First-principles data

compound; symmetry; system; method; remark; result; experimental value
TiHfCN; P4/mmm, tetragonal; -; DFT-PBEsol; -; "density of states within about 0.2 eV of the Fermi energy 0.282 states/eV per atom; average v_F 6.899 10⁵ m/s; G_VRH 202.5 GPa; isotropic Young's modulus in the Voigt–Reuss–Hill (VRH) scheme 488.3 GPa; c11 558.8 GPa; c12 188.4 GPa"; -
NbSSe; R3m, rhombohedral; constrained to the MoSSe lattice; DFT (LDA); -; "density of states within about 0.2 eV of the Fermi energy 0.854 states/eV per atom; average v_F 2.387 10⁵ m/s"; -
InTa2C; P6_3/mmc, hexagonal; -; LAK; -; density of states within about 0.2 eV of the Fermi energy 0.403 states/eV per atom; -
MnCr3Si4; R3, rhombohedral; biaxially strained by -0.8% in the (0001) plane; DFT (LDA); -; "density of states within about 0.2 eV of the Fermi energy 1.075 states/eV per atom; spin polarization near the Fermi level 3.74 %; E_strained − E_unstrained 2.400 meV/atom; mean in-plane normal stress in the tension-positive convention -3.791 GPa"; -
ordered IrGe0.25Si0.75; R3, rhombohedral; -; SCAN; doubtful; density of states within about 0.2 eV of the Fermi energy 0.089 states/eV per atom; -
CsCl-type ruthenium aluminide; -; constrained to the RuGa lattice; DFT (LDA); -; "density of states within about 0.2 eV of the Fermi energy 0.772 states/eV per atom; average v_F 5.717 10⁵ m/s; G_VRH 113.4 GPa; isotropic Young's modulus in the Voigt–Reuss–Hill (VRH) scheme 290.2 GPa; c11 336.8 GPa; c12 160.7 GPa"; unstrained RuAl (Pm-3m): shear modulus 106 GPa (polycrystal, experimental column of Table 8), Young's modulus 267 GPa
CrMo3N4; P2/m, monoclinic; biaxially strained by +2% in the (001) plane; DFT-PBEsol; doubtful; "density of states within about 0.2 eV of the Fermi energy 0.536 states/eV per atom; E_strained − E_unstrained 15.66 meV/atom; mean in-plane normal stress in the tension-positive convention 13.18 GPa"; -
TaO2 (tantalum dioxide); -; 2D sheet; DFT-PBE; -; density of states within about 0.2 eV of the Fermi energy 0.905 states/eV per atom; -
NiCoGeSi; P4mm, tetragonal; biaxially strained by +3% in the (100) plane; DFT (LDA); -; "density of states within about 0.2 eV of the Fermi energy 0.497 states/eV per atom; average v_F 3.331 10⁵ m/s; E_strained − E_unstrained 8.352 meV/atom; mean in-plane normal stress in the tension-positive convention 3.494 GPa"; -
ordered Hf0.25Ti0.75Si; Pm, monoclinic; biaxially strained by -1.5% in the (001) plane; MS2; -; density of states within about 0.2 eV of the Fermi energy 0.275 states/eV per atom; -
Zr2CN; R-3m, rhombohedral; biaxially strained by +1.5% in the (0001) plane; DFT (r2SCAN); -; "density of states within about 0.2 eV of the Fermi energy 0.240 states/eV per atom; average v_F 8.511 10⁵ m/s"; -
V2W2CN3; Pmm2; +2% biaxial strain in the (001) plane; WC; -; density of states within about 0.2 eV of the Fermi energy 0.307 states/eV per atom; -
HfMoN2; P-6m2; -; DFT-PBE; -; "density of states within about 0.2 eV of the Fermi energy 0.279 states/eV per atom; average v_F 2.341 10⁵ m/s"; -
VPtNi; Imm2; -3.6% biaxial strain in the (010) plane; DFT-PBEsol; -; "density of states within about 0.2 eV of the Fermi energy 0.766 states/eV per atom; average v_F 3.964 10⁵ m/s"; -
Cu5NiSn2; Pmm2; +2.4% uniaxial strain along [001]; DFT (r2SCAN); -; "density of states within about 0.2 eV of the Fermi energy 0.327 states/eV per atom; uniaxial tensile stress (negative in compression) 2.269 GPa"; -
NbZr2Hf2C3N2; Imm2, orthorhombic; biaxially strained by -4.5% in the (100) plane; TPSS; -; density of states within about 0.2 eV of the Fermi energy 0.242 states/eV per atom; -
ordered Sn0.5Ge0.5; Imm2, orthorhombic; +1% equibiaxial strain in (001), other strain components zero; DFT-PBE; -; "density of states within about 0.2 eV of the Fermi energy 0.065 states/eV per atom; E_strained − E_unstrained 1.662 meV/atom; mean in-plane normal stress in the tension-positive convention 1.008 GPa"; -
BaAl4; I4/mmm; +4.5% biaxial strain in the (001) plane; DFT (r2SCAN); -; "density of states within about 0.2 eV of the Fermi energy 0.320 states/eV per atom; E_strained − E_unstrained 25.33 meV/atom; mean in-plane normal stress in the tension-positive convention 3.416 GPa"; -
Au2AgIn; P3m1; -; DFT (LDA); -; "density of states within about 0.2 eV of the Fermi energy 0.246 states/eV per atom; average v_F 10.38 10⁵ m/s"; -
NbSe2 (niobium diselenide); -; 2D sheet; DFT (r2SCAN); -; density of states within about 0.2 eV of the Fermi energy 0.669 states/eV per atom; -
IrMn3; P6_3/mmc, hexagonal; +3% uniaxial strain parallel to [1-100]; WC; -; density of states within about 0.2 eV of the Fermi energy 1.091 states/eV per atom; -
CoFe3B4; Pm; -3.6% biaxial strain in the (010) plane, other dimensions held; DFT-PBEsol; -; "density of states within about 0.2 eV of the Fermi energy 0.727 states/eV per atom; spin polarization near the Fermi level -72.33 %; largest atomic spin magnetic moment 1.044 Bohr magnetons"; -
WMoO5; I4mm, tetragonal; 8 GPa; DFT-PBE; -; density of states within about 0.2 eV of the Fermi energy 0.395 states/eV per atom; -
NiPtFeMn; P3m1, trigonal; -; DFT-PBEsol; doubtful; "density of states within about 0.2 eV of the Fermi energy 0.990 states/eV per atom; average v_F 3.092 10⁵ m/s; spin polarization near the Fermi level 9.21 %; largest atomic spin magnetic moment 1.696 Bohr magnetons; orientationally averaged unscreened plasma frequency 5.472 eV; basal-plane Drude plasma energy ħω_p 6.212 eV"; -
AgCu3NiCo3; P-6m2, hexagonal; -; DFT-PBE; -; "density of states within about 0.2 eV of the Fermi energy 0.840 states/eV per atom; spin polarization near the Fermi level -62.89 %; largest atomic spin magnetic moment 1.635 Bohr magnetons"; -
NiIrGe2; Pmn2_1, orthorhombic; -; SCAN; -; density of states within about 0.2 eV of the Fermi energy 0.178 states/eV per atom; -
CsCl-type InRh; Pm-3m; -; DFT-PBEsol; -; "density of states within about 0.2 eV of the Fermi energy 0.557 states/eV per atom; average v_F 3.854 10⁵ m/s"; -
Li2NbOsS6; R-3; at 8 GPa; DFT-PBE; -; density of states within about 0.2 eV of the Fermi energy 0.643 states/eV per atom; -
alpha-Ti3Au; -; -; DFT (r2SCAN); -; density of states within about 0.2 eV of the Fermi energy 1.471 states/eV per atom; -
FeS (iron(II) sulfide); -; 2D sheet; WC; -; density of states within about 0.2 eV of the Fermi energy 0.490 states/eV per atom; -
VS2; P-3m1; -; DFT (LDA); -; "density of states within about 0.2 eV of the Fermi energy 0.640 states/eV per atom; average v_F 3.661 10⁵ m/s"; -
WSiC2; P6_3mc, hexagonal; -1.5% uniaxial strain parallel to [11-20]; DFT (r2SCAN); -; density of states within about 0.2 eV of the Fermi energy 0.337 states/eV per atom; -